DFT-LDA run on ScSn2 [I41/amd], Hf_Sc center, 12.5% Hf substitution finished: density of electronic states g(E) within roughly 0.4 eV on either side of the Fermi level = 0.409 states/eV per atom
DFT (PBEsol) run on CoAuSi2 [Pmn21] finished: density of electronic states g(E) within roughly 0.4 eV on either side of the Fermi level = 0.368 states/eV per atom
rSCAN run on NbW2MoSe8 [Pmm2] finished: density of electronic states g(E) within roughly 0.4 eV on either side of the Fermi level = 0.246 states/eV per atom
DFT (r2SCAN) run on Si5C [P-6m2], Al_Si center (site 3 of 5), 1-in-30 replacement finished: density of electronic states g(E) within roughly 0.4 eV on either side of the Fermi level = 0.099 states/eV per atom
MS2 run on HfZrTi2Se8 [P3m1] finished: density of electronic states g(E) within roughly 0.4 eV on either side of the Fermi level = 0.191 states/eV per atom
DFT-LDA run on Zr2Nb3SiCN3 [Cm] finished: density of electronic states g(E) within roughly 0.4 eV on either side of the Fermi level = 0.380 states/eV per atom
optB88-vdW run on ZrTaC2 [P4/mmm] (remark: doubtful) finished: density of electronic states g(E) within roughly 0.4 eV on either side of the Fermi level = 0.292 states/eV per atom
DFT (PBEsol) run on MoSi3C4 [Cm] finished: density of electronic states g(E) within roughly 0.4 eV on either side of the Fermi level = 0.241 states/eV per atom
DFT (PBEsol) run on rutile-type iridium dioxide, N_O center, 1-in-16 replacement finished: density of electronic states g(E) within roughly 0.4 eV on either side of the Fermi level = 0.454 states/eV per atom
DFT (PBE) run on CoAuSi4 [C2/m], neutral Si_Au center, (10-10) biaxial strain ε = -0.8% (indexed on the ordered crystal's axes), 24 atoms per cell finished: density of electronic states g(E) within roughly 0.4 eV on either side of the Fermi level = 0.330 states/eV per atom
DFT (r2SCAN) run on CoAgAl4 [R-3m], Pd_Co center, 1-in-4 replacement finished: density of electronic states g(E) within roughly 0.4 eV on either side of the Fermi level = 0.437 states/eV per atom
DFT (PBE) run on Pd [Fm-3m], neutral C interstitial, 27-atom cell (remark: doubtful) finished: density of electronic states g(E) within roughly 0.4 eV on either side of the Fermi level = 1.369 states/eV per atom
DFT (PBE) run on Li3Al2 [R-3m] finished: density of electronic states g(E) within roughly 0.4 eV on either side of the Fermi level = 0.191 states/eV per atom
TPSS run on HfZr2N3 [P-3m1], O_N center (next to 6 Zr), 16.7% O substitution finished: density of electronic states g(E) within roughly 0.4 eV on either side of the Fermi level = 0.335 states/eV per atom
RPBE run on hP12-tungsten diboride [P63/mmc], Ta_W center, 6.25% Ta substitution finished: density of electronic states g(E) within roughly 0.4 eV on either side of the Fermi level = 0.278 states/eV per atom
LAK run on Ti6BSi2 [P-62m], neutral V_Ti center (11-fold site), 27-atom supercell finished: density of electronic states g(E) within roughly 0.4 eV on either side of the Fermi level = 0.749 states/eV per atom
DFT (PBE) run on TaMoSe4 [P-6m2] finished: density of electronic states g(E) within roughly 0.4 eV on either side of the Fermi level = 0.364 states/eV per atom
DFT-LDA run on MoVS2Se2 [P-6m2] finished: density of electronic states g(E) within roughly 0.4 eV on either side of the Fermi level = 0.381 states/eV per atom, degree of spin polarisation around E_F = -4.31 %, maximum spin magnetic moment on a single atom = 0.432 μB
DFT (PBEsol) run on HfRh3 [Pm-3m] finished: density of electronic states g(E) within roughly 0.4 eV on either side of the Fermi level = 0.916 states/eV per atom
r²SCAN+SOC run on ThCr2Si2-type YIr2Si2, Ge_Si center, 1-in-10 replacement finished: density of electronic states g(E) within roughly 0.4 eV on either side of the Fermi level = 0.298 states/eV per atom
DFT (PBEsol) run on hcp Ru [P63/mmc] finished: density of electronic states g(E) within roughly 0.4 eV on either side of the Fermi level = 0.767 states/eV per atom
SCAN run on B1 cadmium selenide (remark: doubtful) finished: density of electronic states g(E) within roughly 0.4 eV on either side of the Fermi level = 0.111 states/eV per atom
revPBE run on Fe2P [P-62m] finished: density of electronic states g(E) within roughly 0.4 eV on either side of the Fermi level = 0.908 states/eV per atom, degree of spin polarisation around E_F = -53.77 %, maximum spin magnetic moment on a single atom = 2.193 μB [experimental value: ordered moment = 1.7 μB (single crystal, for Fe, 77 K, polarized neutron diffraction at liquid-nitrogen temperature)]
AM05 run on Nb2WVO8 [Cmm2] (remark: not the ground state) finished: density of electronic states g(E) within roughly 0.4 eV on either side of the Fermi level = 0.395 states/eV per atom, degree of spin polarisation around E_F = 12.23 %, maximum spin magnetic moment on a single atom = 1.549 μB
DFT (PBEsol) run on ordered W0.25Mo0.75N [Fmm2], C_N center (next to 5 Mo and 1 W), 1-in-12 replacement finished: density of electronic states g(E) within roughly 0.4 eV on either side of the Fermi level = 0.500 states/eV per atom
DFT (PBE) run on rutile vanadium dioxide, Cl_O center, 1-in-16 replacement finished: density of electronic states g(E) within roughly 0.4 eV on either side of the Fermi level = 0.672 states/eV per atom
DFT (r2SCAN) run on Ti7CN6 [R-3m], Zr_Ti center (site 2 of 4), 4.76% Zr substitution finished: density of electronic states g(E) within roughly 0.4 eV on either side of the Fermi level = 0.381 states/eV per atom
DFT-LDA run on Pt2Se3Te [P3m1], I substituting for Se (site 2 of 3), 16.7% I finished: density of electronic states g(E) within roughly 0.4 eV on either side of the Fermi level = 0.410 states/eV per atom
RPBE run on pyrite-type platinum dibismuthide [Pa-3], neutral V_Pt center, 24-atom supercell finished: density of electronic states g(E) within roughly 0.4 eV on either side of the Fermi level = 0.475 states/eV per atom
vdW-DF run on HfTa4NbC6 [P2/m], B_C center (site 1 of 4), 1-in-12 replacement finished: density of electronic states g(E) within roughly 0.4 eV on either side of the Fermi level = 0.306 states/eV per atom
DFT (r2SCAN) run on PdAu2Ag2Sb [P-4m2] finished: density of electronic states g(E) within roughly 0.4 eV on either side of the Fermi level = 0.380 states/eV per atom
DFT (PBE) run on VPt3 [Pm-3m] finished: density of electronic states g(E) within roughly 0.4 eV on either side of the Fermi level = 1.065 states/eV per atom, degree of spin polarisation around E_F = 67.04 %, maximum spin magnetic moment on a single atom = 1.438 μB [experimental value: VPt3 (phase not stated): ordered moment = 1 μB (for V, 1.7 K, atomically ordered)]